Calculated properties

Compound, Space group, Method, Result, experiment
monoclinic silver nickelate, C2/m, r²SCAN+U, mean atomic volume 11.5 Å3/atom, AgNiO2 (R-3m): volume = 11.45 Å³/atom (diffraction)
hexagonal AgAlAsCl7, P63mc, HSE, calculated energy gap 3.99 eV, -
triclinic (C12H8Cl)Cl, P-1, HSE06+D3, magnetic moment per atom 0.00 Bohr magnetons per atom, -
orthorhombic sodium tantalate, Cmcm, HSE, ΔH_f -2.65 eV per atom, "NaTaO3 (orthorhombic perovskite, Pnma): formation enthalpy = -1378 kJ/mol, or -2.856 eV/atom (powder, 298 K, oxide melt solution calorimetry with thermochemical cycle)"